Calculated properties

Compound  Symmetry  System  Functional  Remark  Result  lab value
Au1 Cl1 O1  R-3  hydrogen dopant on an oxygen site, 1/12 substitution  PBEsol+D3  doubtful  calculated largest energy gap near the Fermi level 0.301 eV  -
Nb2 O11 Sr1 V2  Cm  zirconium dopant on a vanadium site (site 1 of 2), 1/4 substitution  hybrid DFT (HSE06)  -  calculated largest energy gap near the Fermi level 1.908 eV; calculated gap between the highest occupied and lowest unoccupied levels 1.820 eV; net magnetic moment of the simulation cell (spin only) 1 μ_B; maximum local spin moment 0.448 μ_B  undoped Nb2 O11 Sr1 V2 (Cm): band gap 2.01 eV (powder, UV-vis diffuse reflectance)
K2NiF4-type Sr2TiO4  -  sodium dopant on a strontium site, 1/10 substitution  hybrid DFT (HSE06)  -  calculated largest energy gap near the Fermi level 3.117 eV; calculated gap between the highest occupied and lowest unoccupied levels 0.000 eV; net magnetic moment of the simulation cell (spin only) 0.995 μ_B; maximum local spin moment 0.170 μ_B  undoped Sr2TiO4 (Ruddlesden-Popper n=1 layered perovskite, tetragonal, I4/mmm): band gap 3.33 eV (powder, UV-Vis diffuse reflectance)
Ag1 B1 C4 N4  P-43m  chlorine dopant on a carbon site, Cl doping level: 3.57%  DD-RSH-CAM  -  calculated largest energy gap near the Fermi level 6.101 eV; calculated gap between the highest occupied and lowest unoccupied levels 6.101 eV; net magnetic moment of the simulation cell (spin only) 1 μ_B; maximum local spin moment 0.646 μ_B  -
orthorhombic BeSiN2  Pna21  Mn substituting for Be, 1 in 8  HISS  -  calculated largest energy gap near the Fermi level 5.518 eV; calculated gap between the highest occupied and lowest unoccupied levels 5.518 eV; net magnetic moment of the simulation cell (spin only) 5 μ_B; maximum local spin moment 4.107 μ_B  -
CuFeI4  C2  Ru substituting for Fe, 1 in 6  DD-PBE0  -  calculated largest energy gap near the Fermi level 0.817 eV; calculated gap between the highest occupied and lowest unoccupied levels 0.817 eV; maximum local spin moment 3.616 μ_B  -
P1 Sb3 Sn2 Zn2  C2  gallium dopant on a zinc site, 1/8 substitution  hybrid DFT (HSE06)  -  calculated largest energy gap near the Fermi level 0.347 eV; calculated gap between the highest occupied and lowest unoccupied levels 0.000 eV  -
Zr2Sn3S7Se3  P1  Nb substituting for Zr (next to 6 S), 1 in 4  r2SCAN+D3(BJ)  -  calculated largest energy gap near the Fermi level 0.477 eV; calculated gap between the highest occupied and lowest unoccupied levels 0.272 eV  -
Cs2NaYCl6  Fm-3m  neutral H interstitial, 30-atom cell  HISS  -  calculated largest energy gap near the Fermi level 5.248 eV; calculated gap between the highest occupied and lowest unoccupied levels 5.248 eV; net magnetic moment of the simulation cell (spin only) 1 μ_B; maximum local spin moment 0.834 μ_B  -
B3 Li1 N6 Sr4  Im-3m  lanthanum dopant on a strontium site, 1/16 substitution  OFR2  -  calculated largest energy gap near the Fermi level 2.196 eV; calculated gap between the highest occupied and lowest unoccupied levels 0.000 eV  -
inverse spinel NiFe2O4  Imma  gold dopant on a nickel site, 1/4 substitution  HSE12s  -  calculated largest energy gap near the Fermi level 1.872 eV; calculated gap between the highest occupied and lowest unoccupied levels 1.872 eV; net magnetic moment of the simulation cell (spin only) 45 μ_B; maximum local spin moment 4.294 μ_B  -
As5 Ga7 Sb2  P1  neutral gallium on the arsenic site (site 3 of 5), simulation box of 28 atoms  hybrid DFT (HSE06)  -  calculated largest energy gap near the Fermi level 0.608 eV; calculated gap between the highest occupied and lowest unoccupied levels 0.000 eV  -
B1 Ba1 O5 P1  P3121  sulfur dopant on an oxygen site (next to 1 B and 1 P), 1/15 substitution  BLYP  -  calculated largest energy gap near the Fermi level 5.557 eV; calculated gap between the highest occupied and lowest unoccupied levels 5.557 eV  -
Br6 Cd1 K4  R-3c  -  hybrid DFT (HSE06)  -  calculated largest energy gap near the Fermi level 4.484 eV; calculated gap between the highest occupied and lowest unoccupied levels 4.484 eV  -
Al3 As2 Ga1 P2  R3m  neutral gallium vacancy, simulation box of 32 atoms  PBE0  doubtful: the moment doesn't fit the electron count, so bands are partly filled on this k-mesh  calculated largest energy gap near the Fermi level 1.116 eV; calculated gap between the highest occupied and lowest unoccupied levels 0.000 eV; net magnetic moment of the simulation cell (spin only) 1.5 μ_B; maximum local spin moment 0.320 μ_B  -
As1 Cd1 P1 Si1  I212121  bismuth dopant on an arsenic site, Bi doping level: 10%  hybrid DFT (HSE06)  -  calculated largest energy gap near the Fermi level 1.694 eV; calculated gap between the highest occupied and lowest unoccupied levels 1.694 eV  -
Au1 I4 K1 O12  P1  tin dopant on an iodine site (site 3 of 4), Sn doping level: 12.5%  hybrid DFT (HSE06)  -  calculated largest energy gap near the Fermi level 1.571 eV; calculated gap between the highest occupied and lowest unoccupied levels 1.399 eV; net magnetic moment of the simulation cell (spin only) 1 μ_B; maximum local spin moment 0.302 μ_B  -
Al2 Ga4 N1 P5  P3m1  neutral gallium self-interstitial, simulation box of 36 atoms  hybrid DFT (HSE06)  -  calculated largest energy gap near the Fermi level 0.863 eV; calculated gap between the highest occupied and lowest unoccupied levels 0.000 eV  -
InAl3P4  Cm  Mg substituting for Al (site 3 of 3), 1 in 18  SCAN+rVV10  -  calculated largest energy gap near the Fermi level 2.008 eV; calculated gap between the highest occupied and lowest unoccupied levels 0.000 eV  -
Sr2LaNbN4  Pmn21  -  hybrid DFT (HSE06)  -  calculated largest energy gap near the Fermi level 2.730 eV; calculated gap between the highest occupied and lowest unoccupied levels 2.730 eV  -
zero-dimensional perovskite Cs4PbBr6  R-3c  gallium dopant on a lead site, 1/4 substitution  DD-RSH-CAM  doubtful  calculated largest energy gap near the Fermi level 2.555 eV  undoped Cs4PbBr6 (R-3c): optical gap 3.9 eV (Pb2+ A-band transition energy)
S1 Sb4 Te5  Pm  -  HSE06+D3(BJ)  -  calculated largest energy gap near the Fermi level 0.691 eV; calculated gap between the highest occupied and lowest unoccupied levels 0.691 eV  -
Cd3 Se1 Te4 Zn2  F222  bromine dopant on a tellurium site (next to 2 Cd and 2 Zn), 1/12 substitution  hybrid DFT (HSE06)  -  calculated largest energy gap near the Fermi level 1.362 eV; calculated gap between the highest occupied and lowest unoccupied levels 0.000 eV  -
K3Au3As2  R-3m  neutral As vacancy, 32-atom cell  hybrid DFT (HSE06)  -  calculated largest energy gap near the Fermi level 1.469 eV; calculated gap between the highest occupied and lowest unoccupied levels 0.000 eV  -